DFT results

Li₃Sb in Fm3̄m
functional: rVV10
volume: 17.8 Å³ per atom
observed: volume = 17.64 Å³/atom (diffraction)

ScIn₂AlO₆ in R3, -1.2% biaxial strain in the (0001) plane
functional: DFT-PBEsol
strain normal to the (0001) plane: 1.124 %

calcite-type VBO₃ in R3̄c, spins ferromagnetic
functional: DFT-PBE
net magnetic moment: 0.40 μB per atom
observed: VBO3 (R-3c): net moment = 0.362 μB/atom (from static magnetisation)

PtNi₅ in P2/m, +0.75% uniaxial strain along [010]
functional: DFT-PBE
volume: 11.9 Å³ per atom